Calculated properties

strontium beryllium iodide (SrBeI4) (I4_1/a, no. 88) by r2SCAN+rVV10 → cell volume per atom 35.3 Å^3/atom
β-BaZn2P2 by r2SCAN+rVV10 → cell volume per atom 20.9 Å^3/atom [observed: volume = 21.37 Å³/atom (diffraction)]
cubic antiperovskite Mg3SbN by DFT-HSE06 → cell volume per atom 16.4 Å^3/atom
phenakite-type Be2GeO4 by r2SCAN+rVV10 → cell volume per atom 9.4 Å^3/atom
strontium beryllium phosphide (Sr2Be5P7) (P-4m2, no. 115) by DFT-r2SCAN → cell volume per atom 17.2 Å^3/atom
LiBrO3·H2O (P1, no. 1) by rev-vdW-DF2 → cell volume per atom 11.7 Å^3/atom
chromium chloride (CrCl3) (P6_3/mcm, no. 193) by r2SCAN+rVV10 → cell volume per atom 23.2 Å^3/atom [observed: CrCl3 (P3212): volume = 22.60 Å³/atom (diffraction)]
AlGeSe (R-3m, no. 166) by vdW-DF-cx → cell volume per atom 24.2 Å^3/atom
rubidium potassium sulfide (RbKS) (Pnma, no. 62) by DFT-r2SCAN → cell volume per atom 32.5 Å^3/atom
chromium beryllium phosphide (CrBeP4) (P2/m, no. 10) by DFT-r2SCAN → cell volume per atom 14.2 Å^3/atom
BaBO2(OH) (P21/c) by DFT-r2SCAN → cell volume per atom 12.2 Å^3/atom
lanthanum tin sulfide (La2SnS4) (I-42d, no. 122) by r2SCAN+rVV10 → cell volume per atom 23.8 Å^3/atom
HgZn4Te5 (I-4) by r2SCAN+rVV10 → cell volume per atom 29.3 Å^3/atom
half-Heusler NbRuSb (F-43m, no. 216) by DFT-r2SCAN → cell volume per atom 19.5 Å^3/atom
PbZnTi2O6 (R3) by DFT-r2SCAN → cell volume per atom 11.5 Å^3/atom
GePS (Cmcm, no. 63) by DFT-r2SCAN → cell volume per atom 24.1 Å^3/atom